AM05 predicts that Mg₃Al₂Si₃O₁₂ (Ia3̄d) has a compression modulus of 161 GPa. Measurements on it find a bulk modulus of 172 GPa (pyrope garnet, powder, 298 K, isothermal, fitted with K0'=1.6, X-ray compression).

RPBE gives Mg48Si34O85(OH)62 (Pm) a compression modulus of 49 GPa.

vdW-DF2 gives Ba (Im-3m) a compression modulus of 10 GPa. In experiments on Ba (Im-3m), the bulk modulus is 9.3 GPa (quoted experiment).

BEEF-vdW, Reuss's bound, as under hydrostatic pressure gives calcite-type zinc(II) carbonate a compression modulus of 101 GPa. Measurements on ZnCO3 (R-3c) find a bulk modulus of 124 GPa.

SCAN gives TbB₄ (terbium tetraboride) (P4/mbm) a compression modulus of 189 GPa. In experiments on TbB4 (P4/mbm), the bulk modulus is 176.1 GPa (powder, 295 K, diamond-cell XRD to 10 GPa).

rVV10 predicts that cubic perovskite rubidium calcium trifluoride has a compression modulus of 54 GPa. As measured, it has a bulk modulus of 50.33 GPa (cubic perovskite, 298 K, adiabatic, from single-crystal elastic constants, ultrasonic pulse).

vdW-DF3-opt2 predicts that rhombohedral Bi (R-3m) has a compression modulus of 35 GPa. Experimentally, it has a bulk modulus of 31.5 GPa (I).

PBE0 predicts that grossular (Ca₃Al₂Si₃O₁₂) has a compression modulus of 168 GPa. In the lab, Ca3Al2Si3O12 (Ia-3d) shows a bulk modulus of 168.4 GPa (grossular garnet, 298 K, adiabatic, Brillouin scattering).

optB86b-vdW predicts that antifluorite dimagnesium stannide has a compression modulus of 43 GPa. Measurements on it find a bulk modulus of 41.3 GPa (Voigt average from measured stiffnesses).

revTPSS predicts that B2 TiNi (Pm-3m) has a compression modulus of 180 GPa. Experimentally, it has a bulk modulus of 140 GPa (B2).

vdW-DF3-opt2 gives IrAs₃ (iridium triarsenide) (Im3̄) a compression modulus of 133 GPa. In experiments on it, the bulk modulus is 150 GPa (skutterudite).

r2SCAN meta-GGA predicts that Mg10Si3O14(OH)4 (Pnn2) has a compression modulus of 155 GPa. In experiments on Mg10Si3O14(OH)4 (superhydrous phase B, Pnnm), the bulk modulus is 142.6 GPa (quartz pressure standard, diamond anvil cell).

DFT (PBE) gives sillenite Bi₁₂TiO₂₀ a compression modulus of 49 GPa.

HSE06+D3 gives rock-salt ytterbium(II) sulfide (Fm3̄m) a compression modulus of 65 GPa. When YbS (Fm-3m) is measured, the bulk modulus is 74 GPa.

r2SCANh predicts that YCu₂ (Imma) has a compression modulus of 84 GPa.

PBE+U gives cattierite (cobalt disulphide) a compression modulus of 89 GPa. Experimentally, it has a bulk modulus of 94 GPa (X-ray diffraction in a diamond anvil cell).

DFT-LDA gives B1 iron monoxide a compression modulus of 218 GPa. Measurements on it find a bulk modulus of 149 GPa (cubic wustite, 298 K, isothermal, nonstoichiometric Fe_xO with x = 0.90-0.98, fitted with pressure derivative 3.5, hydrostatic X-ray compression).

rVV10 predicts that hafnium tin carbide MAX phase has a compression modulus of 137 GPa. In the lab, it shows a bulk modulus of 169 GPa (211 MAX phase, hexagonal, powder, 300 K, high-pressure energy-dispersive XRD in DAC).

revTPSS predicts that NdScO₃ (neodymium scandium oxide) (Pnma) has a compression modulus of 168 GPa.

r2SCAN+D3, Reuss's bound, as under hydrostatic pressure predicts that TiOCl (Pmmn) has a compression modulus of 30 GPa. In experiments on it, the bulk modulus is 31 GPa (orthorhombic layered oxyhalide, ambient-pressure phase, 300 K, synchrotron x-ray powder diffraction).

MS2 predicts that L12 ZrRh₃ has a compression modulus of 238 GPa.

vdW-DF3-opt2 predicts that altaite (lead monotelluride) has a compression modulus of 43 GPa. Experiment gives PbTe (Fm-3m) a bulk modulus of 41.1 GPa (single crystal, 303.2 K, from single-crystal elastic constants).

BEEF-vdW gives A15 Nb3Sn (Pm-3n) a compression modulus of 163 GPa. Experimentally, it has a bulk modulus of 160 GPa (300 K).

AM05 predicts that C54-titanium disilicide has a compression modulus of 158 GPa. When it is measured, the bulk modulus is 148.9 GPa (single crystal, Hill average of Nakamura's measured elastic constants).